## HgNb15N16 in Fmm2
r2SCAN results
formation energy: -1.1 eV per atom

## FeRhSb4 in P-1
r2SCAN results
formation energy: -0.2 eV per atom

## LaNiB3O7 in Cmme, no. 67
r2SCAN+U results
formation energy: -2.8 eV per atom

## Na2PdO2 in Immm, no. 71
r2SCAN results
formation energy: -1.2 eV per atom

## Ti3V3Ge5 in C2/m, no. 12
r2SCAN results
formation energy: -0.6 eV per atom

## PbFeV5O11 in Cmc21, no. 36
r2SCAN+U results
formation energy: -2.3 eV per atom

## EuPd3B in Pm-3m, no. 221
PBEsol results
formation energy: -0.5 eV per atom

## BiIn4Se3 in I4/mmm, no. 139
r2SCAN+rVV10 results
formation energy: -0.4 eV per atom

## K16TiSi7Se8S16 in Cm, no. 8
r2SCAN+rVV10 results
formation energy: -1.3 eV per atom

## ScTiGe in I4/mmm
r2SCAN results
formation energy: -0.8 eV per atom

## Bi2O2S in Pnnm, no. 58
r2SCAN results
formation energy: -1.0 eV per atom

## Ba2ZnSe3 in Pnma, no. 62
r2SCAN results
formation energy: -1.9 eV per atom

## Ga3SiCN3 in Pmn21, no. 31
r2SCAN+rVV10 results
formation energy: -0.6 eV per atom

## KLaSe4 in P4/nbm, no. 125
r2SCAN results
formation energy: -1.4 eV per atom

## Ti5Pd in Cmmm, no. 65
r2SCAN+rVV10 results
formation energy: -0.2 eV per atom

## SnSi2As3 in C2/m
optB86b-vdW results
formation energy: 0.0 eV per atom

## scheelite-type HfSiO4
r2SCAN+rVV10 results
formation energy: -3.5 eV per atom
measured: HfSiO4 (I41/amd): formation enthalpy = -2050 kJ/mol (powder, 298 K, drop solution calorimetry)

## Hf8BC7 in Fm-3m, no. 225, NM calculation
r2SCAN results
formation energy: -1.0 eV per atom

## Ba2HoCu2CoO7 in Pmc21, no. 26
r2SCAN+U results
formation energy: -2.2 eV per atom

## KLa20Ag3S32 in I-4, no. 82
r2SCANh results
formation energy: -2.3 eV per atom

## Rb2B2Se7 in C2/c, no. 15
r2SCAN results
formation energy: -0.6 eV per atom

## Rb2Pt(IO3)6 in R-3
r2SCAN results
formation energy: -0.6 eV per atom

## BaLaSn in I4/mmm, no. 139
r2SCAN+rVV10 results
formation energy: -0.7 eV per atom

## ZrTiB4 in P6/mmm, no. 191
r2SCAN+rVV10 results
formation energy: -1.1 eV per atom